Hf$_{3}$Si$_{2}$ [P4/mbm, tetragonal] (-2% (110) biaxial strain) was studied in r2SCAN, where its length of lattice vector a equals 6.979 Å, its cell length c equals 3.588 Å, its crystal density equals 11.25 g/cm^3, its ⟨d$_{NN}$⟩ equals 2.598 Å, its minimum first-shell distance around Hf equals 2.664 Å and its maximum distance from Hf to its first-shell neighbors equals 2.792 Å. Measurements on unstrained Hf3Si2 (P4/mbm) find a = 6.988, c = 3.675 Å (X-ray diffraction). Measurements on unstrained Hf3Si2 (U3Si2 type, P4/mbm) find a density of 10.92 g/cm³.

Within HSE06, Al5Sb3As2 [Cm] (+1.5% biaxial strain in the (001) plane) is found to have a lowest zone-center optical phonon frequency (negative if imaginary) of 66.02 cm-1.

Within r²SCAN+D3(BJ), CaMgSi [P4/nmm] is found to have a heat of formation of -0.50 eV atom⁻¹.

Within TPSSh, ScAgS$_{2}$ [P3m1, trigonal] is found to have a calculated minimum direct energy gap of 2.766 eV.

Within HISS+SOC, MoIrGe [F$\bar{4}$3m, cubic] (in the TiIrGe lattice) is found to have a density of states within about 0.2 eV of the Fermi energy of 0.645 states/eV per atom and a Fermi-surface average of v$_{F}$ of 3.921 10⁵ m/s.

Cu$_{2}$MgSiSeTe$_{3}$ [Cm, monoclinic] was studied in PBEsol, where its bulk modulus equals 57 GPa.

MgZnO2 [P4/mmm] (+1% uniaxial strain along [110], other dimensions held) was studied in revTPSS, where its calculated minimum direct energy gap equals 2.811 eV. Experiment gives MgZnO2 (alloy, P63mc) a band gap of 4.5 eV (film).

Within MACE-MPA-0+D3(BJ) (machine-learned potential), Cd3ZnS3Te [Pm] (+0.5% biaxial strain in the (010) plane) (remark: without LO-TO splitting) is found to have a highest optical phonon frequency at Γ of 282 cm-1.